Calculated properties

InRh3S6 (space group I41/amd), (001) facet / r2SCAN+rVV10 / valence band maximum below the vacuum level 5.8 eV
Li3LuAt6 (space group C2) / r2SCAN+rVV10 / atomic volume 35 Å³ per atom
MgCo6Si6 (space group P6/mmm) / r2SCAN / atomic volume 12 Å³ per atom
Zn4CoFe2GaSn4N12 (space group C2) / r2SCAN (remark: the magnetic order is undecided) / magnetic moment per atom 0.2 μB per atom
LiBeCr(PO4)2 (space group P3) / harmonic phonons (r2SCAN+U, with PBEsol+U's Born charges) / lowest optical phonon frequency at Γ from r2SCAN+U (negative if imaginary) 160 cm⁻¹ / r2SCAN+U maximum zone-center phonon frequency without the nonanalytic correction 1353 cm⁻¹ / lowest phonon frequency at cell-doubling wave vectors (r2SCAN+U, negative if imaginary) 74 cm⁻¹ / wavenumber of the largest imaginary mode at the r²SCAN+U level (written as negative, 0 if absent) 0 cm⁻¹ / maximum phonon frequency (r2SCAN+U) 1411 cm⁻¹ / average phonon frequency (r2SCAN+U) 543 cm⁻¹
KTeO3 (space group I4) / r2SCAN / atomic volume 16 Å³ per atom
Pb4Cu2O5 (space group C2/c), temperature: 300 / Boltzmann equation in PET-MAD, on a structure that the potential relaxed and DFT didn't / isotropic average of the lattice thermal conductivity κl at 300 K from MLP-based BTE calculations 2.64 W/mK / κL along the highest-κL direction (BTE, MLIP, 300 K) 3.71 W/mK / lattice thermal conductivity along the least conductive direction at 300 K (BTE, machine-learned potential) 1.36 W/mK / ratio of maximum to minimum directional lattice thermal conductivity at 300 K from the Boltzmann transport equation with a machine learning interatomic potential 2.72 / average isotopically pure lattice thermal conductivity at 300 K (BTE, machine-learning potential) 2.65 W/mK / MLIP-BTE average phonon linewidth normalized by frequency at 300 K 3.02 %
MnIr8 (space group I4/mmm) / r2SCAN / B0 331 GPa
PrCu2Al3 (space group P6/mmm) / r2SCAN / electrical resistivity of a square nanowire 8 nm wide at 300 K (r2SCAN) 35.3 μΩ cm
Rb2CuOsO6 (space group I4/m), temperature: 300 / Boltzmann equation in PET-MAD, on a structure that the potential relaxed and DFT didn't / isotropic average of the lattice thermal conductivity κl at 300 K from MLP-based BTE calculations 1.57 W/mK / κL along the highest-κL direction (BTE, MLIP, 300 K) 1.98 W/mK / lattice thermal conductivity along the least conductive direction at 300 K (BTE, machine-learned potential) 0.74 W/mK / ratio of maximum to minimum directional lattice thermal conductivity at 300 K from the Boltzmann transport equation with a machine learning interatomic potential 2.66 / average isotopically pure lattice thermal conductivity at 300 K (BTE, machine-learning potential) 1.57 W/mK / MLIP-BTE average phonon linewidth normalized by frequency at 300 K 6.84 %
Ag2GaAlTe4 (space group I-4), temperature: 300 / Boltzmann equation in r2SCAN / BTE-calculated mean phonon thermal conductivity κph at 300 K using the r²SCAN functional 1.66 W/mK / lattice contribution to the thermal conductivity along the least conducting axis at 300 K, calculated by solving the BTE with the r²SCAN functional 1.61 W/mK / lattice thermal conductivity anisotropy ratio κ_max/κ_min at 300 K (BTE, r2SCAN) 1.05 / r2SCAN Boltzmann-equation mean phonon linewidth relative to frequency at 300 K 2.75 % / fraction of the phonon thermal conductivity carried by interband tunneling at 300 K (r2SCAN BTE) 4.63 %
Sc7Hf2TaN10 (space group P2/m) / r2SCAN / atomic volume 11 Å³ per atom
LiIn3GaP3TeS (space group C2), (061) surface / r2SCAN+rVV10 / specific surface energy 0.7 J/m2
BiCuVO5 (space group P212121) / r2SCAN / atomic volume 13 Å³ per atom
CaHg3Ti4O12 (space group R3) / r2SCANh / theoretical Eg 3.2 eV
pyrochlore thallium metaniobate / r2SCANh, of the electrons alone, at long wavelengths / optical birefringence 0.000 / n 2.558
In2GaAlTe4 (space group P3m1) / r2SCAN / formation energy per atom -0.5 eV atom⁻¹
delta-lanthanum metaborate / r2SCAN / atomic volume 9 Å³ per atom; vs lab value: LaB3O6 (C2/c): volume 10.60 Å³/atom (diffraction)
Nb3Mo4 (space group R-3m), spin-orbit: if heavy / r2SCAN / ρph(300 K) along the best-conducting direction (r2SCAN, SOC-corrected where applicable) 4.74 μΩ cm / resistivity anisotropy ρ_max/ρ_min (r2SCAN, with any spin-orbit correction) 1.22 / ρph(77 K) from Ziman's formula (r2SCAN, with any SOC correction) 0.58 μΩ cm / relative increase in electron-phonon resistivity with temperature at 300 K in r²SCAN (spin-orbit correction included, if any) 0.379 % per K / electron Drude lifetime τD at T = 300 K from r2SCAN, with spin–orbit correction if any 20.3 fs / Drude plasma energy at the r2SCAN level, with any correction for the spin-orbit interaction 6.92 eV
Zr8O15 (space group P1) / an independent-particle absorption spectrum (r2SCAN, shifted to G0W0's gap) / theoretical optical absorption edge minus bandgap 0.11 eV / optical anisotropy Δn (230 nm) 0.312 / refractive index at 230 nm 2.52
B2 MgRh / r2SCAN / electrical resistivity of a square nanowire 8 nm wide at 300 K (r2SCAN) 12.3 μΩ cm
Ba3Ga2Ge4 (space group P-62m) / r2SCAN / formation energy per atom -0.6 eV atom⁻¹
CoAlSi6 (space group R-3) / r2SCAN / atomic volume 15 Å³ per atom
CuZnS2 (space group R3m) / r2SCAN / minimum principal-axis plasma energy ħω_p,min 3.12 eV / second-highest principal plasma energy divided by the highest 1 / α_sol (flat surface) 50 % / visible light transmittance of a film 10 nm thick 93 % / plasmonic FOM (−Re ε/Im ε) at 633 nm 0.39 / power reflection coefficient at 633 nm 32 %